cubic zinc sulfide, +1% biaxial strain in the (111) plane, other dimensions held
functional: r2SCAN
E(ε) − E(0): 2.035 meV atom⁻¹
average of the two in-plane principal stresses (tension taken as positive): 1.806 GPa

ideal β-cristobalite germanium dioxide
functional: PBE
computed minimum direct band gap: 2.899 eV
lab value: GeO2 (rutile, P42/mnm): optical gap 5.35 eV (direct-allowed transition)

intermetallic TiTaW₂ (P4/mmm, tetragonal)
functional: SevenNet-0 (machine-learned potential)
Hill-averaged shear modulus G_H: 36.75 GPa
isotropic Young's modulus in the Voigt–Reuss–Hill (VRH) scheme: 104.2 GPa
C11: 263.2 GPa
C12: 181.7 GPa
C13: 182.5 GPa
C33: 267.8 GPa

InSb (indium antimonide) (P4/mmm, tetragonal), started as P4/mmm
functional: PBEsol
V/N: 26.5 A^3/atom
lab value: InSb (F-43m): volume 34.12 Å³/atom (diffraction)

α-NaVO3 (C2/c), +2% biaxial strain in the (001) plane, other dimensions held
functional: r2SCANh
computed minimum direct band gap: 4.411 eV
lab value: unstrained NaVO3 (C2/c): band gap 3.1 eV (powder, 295 K, diffuse reflectance)

Ge₂Si₅Sn (P3m1, trigonal), +0.8% biaxial strain in the (0001) plane
functional: GFN1-xTB (tight binding)
V/N: 23.8 A^3/atom

indium gallium phosphide (In₂GaP₃) (P3m1, trigonal)
functional: GFN1-xTB (tight binding)
V/N: 24.9 A^3/atom

ZrSe₂ (zirconium diselenide), two-dimensional crystal, on the lattice of PtSe2
functional: PBEsol
average nearest-neighbor distance ⟨d_NN⟩: 2.669 Å
thickness excluding van der Waals radii: 3.198 Å
mean Zr-site bond distance (CN = 6): 2.669 Å

PdSeTe (P2₁/c, monoclinic)
functional: PBE
V/N: 23.2 A^3/atom

W (Fm-3m)
functional: LDA
V/N: 15.7 A^3/atom
lab value: W (Im-3m): volume 15.85 Å³/atom (298 K, diffraction)

tantalum ruthenium oxide (TaRuO₄) (P2₁/c, monoclinic), +1.2% uniaxial strain along [001]
functional: PBEsol
V/N: 10.1 A^3/atom

Ge₂NbSi₂Ti₃ (Pmm2, orthorhombic)
functional: PBEsol
V/N: 15.4 A^3/atom

HfZrS4 (P-3m1), +2.4% biaxial strain in the (0001) plane, other dimensions held
functional: PBE+D3(BJ)
hole effective mass (harmonic mean over directions): 0.719 m_0
E(ε) − E(0): 12.15 meV atom⁻¹
average of the two in-plane principal stresses (tension taken as positive): 3.691 GPa

niobium tungsten sulfide (NbWS₄), two-dimensional crystal
functional: r2SCAN
vacuum work function: 6.05 eV

intermetallic AuNiPdSn (P3m1, trigonal)
functional: LDA
remark: doubtful: it includes the strain energy of another functional's geometry
enthalpy of formation: 0.14 eV per atom

hafnium molybdenum telluride (HfMoTe₄), two-dimensional crystal, +1.6% biaxial strain in its plane
functional: HSE06
remark: doubtful: the k-mesh, or the interpolation on it, may be too coarse
vacuum work function: 5.50 eV

cubic perovskite strontium stannate
functional: PBEsol
V/N: 13.4 A^3/atom
lab value: SrSnO3 (Pnma): volume 13.07 Å³/atom (diffraction)

AsIn₂P (Pm, monoclinic), Pm order with 56% unlike pairs
functional: PET-OMAD-S (machine-learned potential)
enthalpy of formation: -0.20 eV per atom

lithium gold oxide (LiAu₃O₂) (R3̄m, rhombohedral)
functional: LDA
V/N: 15.1 A^3/atom

C₂SiSn (P6₃mc, hexagonal), -1% uniaxial strain along [0001]
functional: PBE
computed energy band gap: 1.19 eV

intermetallic Hf₂Au₃Ga₃ (Amm2, orthorhombic)
functional: PBEsol
electronic density of states near the Fermi level (within about 0.2 eV): 0.508 states/eV per atom

lithium nickel aluminum oxide (Li₂NiAlO₄) (C2/m, monoclinic), -1.5% biaxial strain in the (001) plane
functional: SevenNet-l3i5 (machine-learned potential)
E(ε) − E(0): 2.705 meV atom⁻¹
average of the two in-plane principal stresses (tension taken as positive): -3.461 GPa

strontium niobium oxide (Sr₃Nb₂O₈) (R3̄m, rhombohedral)
functional: PBEsol
computed energy band gap: 4.23 eV

4H-silicon carbide, -2.4% biaxial strain in the (0001) plane
functional: HSE06@PBE
computed minimum direct band gap: 4.326 eV
lab value: unstrained SiC (cubic, F-43m): smallest direct gap 6.0 eV (300 K)